| Formula | Symmetry | experimental value | Method | Result |
|---|---|---|---|---|
| Ga1 Ir3 Mn4 | I-4m2 | - | r²SCAN | modulus of rigidity 85 GPa; modulus of elasticity 220 GPa |
| B1 Na3 O3 | P6₃/m | B1 Na3 O3 (P21/c): volume 12.18 Å³/atom (diffraction) | r²SCAN | cell volume per atom 12 Å3/atom |